Simulation summary

r2SCAN+U+rVV10 predicts that MnV2O3(OH)3 in P1, No. 1 has a volume per atom of 9.4 Å^3/atom.
r2SCAN+rVV10 gives CsPd2P2 in Pnma, No. 62 (no spin) a volume per atom of 24.4 Å^3/atom.
DFT (PBE) gives CeFe2P2 in I4/mmm a volume per atom of 14.8 Å^3/atom.
DFT (PBE) predicts that Mg3Ag4Sn in Im-3m has a volume per atom of 19.4 Å^3/atom.
DFT (r2SCAN) predicts that V3GeC in Cmcm, No. 63 has a volume per atom of 11.9 Å^3/atom.
hybrid DFT (HSE06) predicts that SrAgP in P63/mmc, No. 194 has a volume per atom of 23.4 Å^3/atom. When it is measured, the volume is 23.09 Å³/atom (diffraction).
r2SCAN+rVV10 predicts that K5AuP2 in P63/mmc, No. 194 has a volume per atom of 31.6 Å^3/atom. In the lab, it shows a volume of 32.18 Å³/atom (diffraction).
r2SCAN+U gives NaAlCrF6 in C2/c, No. 15 a volume per atom of 12.4 Å^3/atom.
DFT (r2SCAN) predicts that RbNbF6 in R-3 has a volume per atom of 16.2 Å^3/atom.
DFT (PBE) gives Rb2PtS2 in Immm, No. 71 a volume per atom of 27.2 Å^3/atom. In experiments on Rb2PtS2 (Immm), the volume is 26.33 Å³/atom (diffraction).
DFT (r2SCAN) gives KMo2Se4 in Pmm2, No. 25 a volume per atom of 24.4 Å^3/atom.
DFT (PBE) predicts that BaSrCa2Sn2 in Pmn21, No. 31 has a volume per atom of 36.9 Å^3/atom.
hybrid DFT (HSE06) gives sulvanite-type Cu3NbTe4 in P-43m, No. 215 a volume per atom of 27.5 Å^3/atom.
DFT (PBE) gives Pu2PTe in R-3m, No. 166 a volume per atom of 27.1 Å^3/atom.
r2SCAN+rVV10 predicts that RbNaV2O6 in C2/c has a volume per atom of 15.2 Å^3/atom.
HSEsol gives CsPbBr3 in Cmcm a volume per atom of 40.8 Å^3/atom. In the lab, CsPbBr3 (Pnma) shows a volume of 39.66 Å³/atom (293 K, diffraction).
DFT (PBE) predicts that KF3 in Im-3, No. 204 (no spin) has a volume per atom of 22.4 Å^3/atom.
DFT (r2SCAN) gives Gd2MgHg in Fm-3m, No. 225 a volume per atom of 26.7 Å^3/atom.
r2SCAN+rVV10 predicts that beta-iron(II) selenide in P4/nmm, No. 129 has a volume per atom of 21.0 Å^3/atom. In the lab, it shows a volume of 19.66 Å³/atom (295 K, diffraction).
DFT (PBE) gives Be6O3N2 in R3m, No. 160 a volume per atom of 7.0 Å^3/atom.
DFT (r2SCAN) predicts that Ge4P3H7 in P1 has a volume per atom of 16.1 Å^3/atom.
DFT (r2SCAN) predicts that Mn2FeNi in P4/mmm, No. 123 has a volume per atom of 12.8 Å^3/atom.
DFT (r2SCAN) gives GdZnSn in P3m1 a volume per atom of 23.9 Å^3/atom.
r2SCAN+rVV10 predicts that Lu3Ag3Sn2Se8 in R-3m has a volume per atom of 23.9 Å^3/atom.
DFT (PBE) predicts that Rh2Pd2AuIn6 in P4/mmm, No. 123 has a volume per atom of 19.4 Å^3/atom.
hybrid DFT (HSE06) predicts that ArBeB2O3F2 in R32, No. 155 has a volume per atom of 17.1 Å^3/atom.
r2SCAN+U predicts that ThUF9 in P422, No. 89 has a volume per atom of 12.6 Å^3/atom.
r2SCAN+U gives CoPt3O4 in C2/c, No. 15 a volume per atom of 11.8 Å^3/atom.
DFT (r2SCAN) gives Y6Co6Ni16Al in Fm-3m, No. 225 a volume per atom of 14.1 Å^3/atom.
r2SCAN+U+rVV10 gives Li3CoO4 in P2/c a volume per atom of 8.0 Å^3/atom.
DFT (r2SCAN) gives Li7Co2O7 in P-31m, No. 162 a volume per atom of 9.0 Å^3/atom.
DFT (r2SCAN) predicts that Ba2SrTi3O9 in Cmm2, No. 35 has a volume per atom of 12.6 Å^3/atom.